Within HSE06, KNaSiF6 (space group Pnma) is found to have a calculated smallest valence-to-conduction band separation at the same k-point of 9.77 eV.

calcium-ferrite-type CaGa₂O₄ (space group Pnma, orthorhombic) was studied in the study of doping limits (r2SCAN, against HSE06's band edges), where its n-type doping limit below the conduction band minimum equals 1.16 eV and its p-type Fermi level limit above Ev equals 1.24 eV.

Within r2SCAN+rVV10, harmonic, Bi₃InS₆ (space group P2₁/m, monoclinic) is found to have a lowest zone-center optical phonon frequency from r2SCAN (imaginary modes shown as negative) of 21 cm^-1, a highest zone-centre mode frequency from r²SCAN, neglecting LO–TO splitting of 315 cm^-1, an ω_min at cell-doubling q-points (r2SCAN, negative if imaginary) of 13 cm^-1, a r2SCAN most negative phonon frequency (0 if no imaginary modes) of 0 cm^-1, a highest r2SCAN phonon frequency of 315 cm^-1 and a first moment of the normalized r2SCAN phonon density of states of 163 cm^-1.

Pr₂BiVO₈ (space group I4̄m2, tetragonal) was studied in HSE06 (remark: 4f levels left out), where its calculated band gap Eg equals 3.29 eV.

Within HSE06, HfVF₆ (space group Fm3̄m, cubic) is found to have a calculated band gap Eg of 3.87 eV.

YNi₂Ge₃ (space group I4/mmm, tetragonal) was studied in r2SCAN, where its net magnetization equals 0.00 μB per atom.

A C self-interstitial in TaV₃C (space group Pnma, orthorhombic) was studied in r2SCAN, where its binding energy Eb of one inserted C atom equals 0.84 eV, its relaxation volume of one C interstitial equals 6.2 Å³ and its C-induced change in net cell magnetic moment (one atom added) equals 0.00 μB.

Within RPA on RPBE's orbitals, for r2SCAN's lowest face, half-Heusler ZrIrAs (space group F4̄3m, cubic) is found to have an E_surf (RPA) of 2.08 J m-2.

NaSr₁₅Co₈Nb₈O₄₈(110) surface (space group F4̄3m, cubic) (no spin) was studied in r2SCAN+U, where its surface energy per unit area equals 1.76 J m-2.

Within r2SCAN, Mn₂CoAl₂B₂ (space group Cmmm, orthorhombic) is found to have a bulk modulus K of 147 GPa.

Within r2SCANh, PbZr₇O₈Se₈ (space group R3, rhombohedral) (no spin) is found to have a ρ of 6.49 g cm⁻³.

Within r2SCAN, Sc5Si3 (space group P63/mcm) (no spin) is found to have an average volume per atom of 19.6 Å3/atom.

Ra₂AuScO₄(110) surface (space group P4/mmm, tetragonal) was studied in r2SCAN, where its surface energy per unit area equals 0.85 J m-2.

PtS-type PtO was studied in r2SCAN, where its net magnetization equals 0.00 μB per atom.

Within r2SCAN, interstitial S in HfZr2C2 (space group C2/c) is found to have a binding energy Eb of one inserted S atom of 3.28 eV, a relaxation volume of one S interstitial of 10.0 Å³ and a S-induced change in net cell magnetic moment (one atom added) of 0.00 μB.

La3Rh4Ge4 (space group Immm) was studied in r2SCAN, where its bulk modulus K equals 119 GPa.

Within r2SCAN, KSrFe₄As₄ (space group P4/mmm, tetragonal) is found to have a heat of formation of -0.50 eV atom⁻¹.

Ti₂NbO₆(100) surface (space group P4₂/mnm, tetragonal) was studied in r2SCAN, where its molecular H₂ adsorption energy (DFT, r2SCAN) equals -0.12 eV.

In₇GaAs₈S₃₂ (space group I4̄, tetragonal) was studied in HSEsol, where its heat of formation equals -0.29 eV atom⁻¹.

Ba₃Cr₂S₆ (space group R3̄c, rhombohedral) was studied in HSE06, where its heat of formation equals -1.73 eV atom⁻¹.

Tl₂ThSe₃ (space group P2₁/m, monoclinic) was studied in r2SCAN+rVV10, where its average volume per atom equals 31.9 Å3/atom.

Within r2SCAN, AcNi₂Ge(101) surface (space group Pnma, orthorhombic) (slab: large) is found to have a H₂O adsorption energy (r2SCAN) of -0.88 eV, a NH₃ adsorption energy (r2SCAN) of -0.75 eV and a ΔEad(H₂O) − ΔEad(NH₃) from DFT with r²SCAN of -0.13 eV.

Within r2SCAN, Pb₃GeO₅ (space group P2₁, monoclinic) is found to have a bulk modulus K of 30 GPa.

La₃Mn₄Sn₄(101) surface (space group Immm, orthorhombic) (slab: large) was studied in RPBE, where its N adsorption energy (RPBE) equals -1.81 eV, its O adsorption energy (RPBE) equals -2.12 eV and its RPBE adsorption energy of N relative to that of O equals 0.307 eV.

CaZr3N4 (space group Pm-3m) was studied in r2SCAN, where its bulk modulus K equals 229 GPa.

Li₂HgSiO₄ (space group Pmn2₁, orthorhombic) was studied in r2SCAN+rVV10, where its bulk modulus K equals 93 GPa.

Within r2SCAN+rVV10, Rh3Bi2S2 (space group C2/m) is found to have a net magnetization of 0.00 μB per atom.

Within r2SCAN, Cu2MgGeSe2S2 (space group C2) is found to have a shear modulus G of 28 GPa and a Young's modulus of 73 GPa.

Measurements on HoFeO3 (Pnma) find a volume of 11.22 Å³/atom (diffraction). HoFeO3 (space group Pnma) was studied in r2SCAN+rVV10, where its average volume per atom equals 11.0 Å3/atom.

Within r2SCAN, Mn₁₁Sn₈ (space group Pnma, orthorhombic) is found to have a bulk modulus K of 42 GPa.

WZ InP(101̄0) surface was studied in the study of adsorption in HSE06+D4 (starting from r2SCAN's structures), where its H adsorption energy (HSE06+D4) equals 0.12 eV.

CaV₄O₉ (space group P4/n, tetragonal) was studied in r2SCAN+U, where its OH adsorption free energy equals -0.30 eV, its oxygen evolution overpotential η equals 1.45 V, its reaction Gibbs energy ΔG of the OH-to-O step equals 0.77 eV and its absolute deviation of ΔG_O − ΔG_OH from 1.6 eV equals 0.83 eV.